First-principles data

Compound, Symmetry, Case, Theory, Remark, Result, experimental value
sigma-Ni2P2O7, P21/c, -, r²SCAN, not the ground state, computed E_gap 2.6 eV, -
orthorhombic ordered Cs0.75Na0.25Se, "Immm, #71", keeping the Cs3NaTe4 lattice, HSE, -, mean NN distance 3.091 Å; average Se-site bond length (2 nearest neighbors) 2.804 Å, -
Sr3Fe3Si2SbO14, P321, spins 120° order, r2SCANh, -, total magnetic moment per atom 0.0 μB/atom, -
monoclinic cobalt monosilicide, "C2/m, #12", -, HSE, -, average DOS within approximately ±0.2 eV of the Fermi level 0.293 states/eV per atom, -
monoclinic SrAuAg, "C2/m, #12", -, SevenNet-l3i5 (machine-learned potential), -, bulk modulus B 49 GPa, -
wurtzite-stannite Ag2HgSnSe4, -, uniaxial strain ε = +1% along [001], SOGGA, -, atomic volume 27 Å³ per atom, unstrained Ag2HgSnSe4 (Pmn21): volume 27.13 Å³/atom (diffraction)
monoclinic C2H6Mg, "P21/c, #14", -, HSE06+D3(BJ), doubtful: it includes the strain energy of another functional's geometry, formation enthalpy -0.1 eV per atom, -
triclinic Cs2SnPbSe6, "P1, #1", -, r²SCAN, -, cell parameter a 7.280 Å; b 7.529 Å; c-axis length 8.185 Å; D_calc 4.812 g/cc; mean NN distance 2.775 Å; shortest Se–neighbor distance in the first coordination shell 2.386 Å, -
rhombohedral Lu3Ga2Al2N7, "R3m, #160", -, GGA-PBEsol, -, hole eff. mass (directional harmonic avg.) 0.412 m₀, -
SnPbAs2, R3m, +2.4% shear strain between [11-20] and [1-100], TPSS, -, average DOS within approximately ±0.2 eV of the Fermi level 0.462 states/eV per atom; ⟨v_F⟩ 7.603 10⁵ m/s, -
rhombohedral PbIn2SnO6, "R-3, #148", -, SevenNet-0 (machine-learned potential), without LO-TO splitting, highest Γ-point phonon frequency 509 1/cm, -
tetragonal TaW2Al5, "P4/mmm, #123", -, TASK, -, average DOS within approximately ±0.2 eV of the Fermi level 0.538 states/eV per atom, -